DFT results

* Hg-1212 (Hg1212): r²SCAN cell volume per atom 15.9 Å3/atom
* YCuW2O8 (space group P2/c, monoclinic): r²SCAN cell volume per atom 12.2 Å3/atom; vs observed: volume 12.21 Å³/atom (diffraction)
* Cu2HgSiSe2S2 (space group Fmm2, orthorhombic): r²SCAN cell volume per atom 20.8 Å3/atom
* CaZnGeO4 (space group Cmcm, orthorhombic): r²SCAN cell volume per atom 12.8 Å3/atom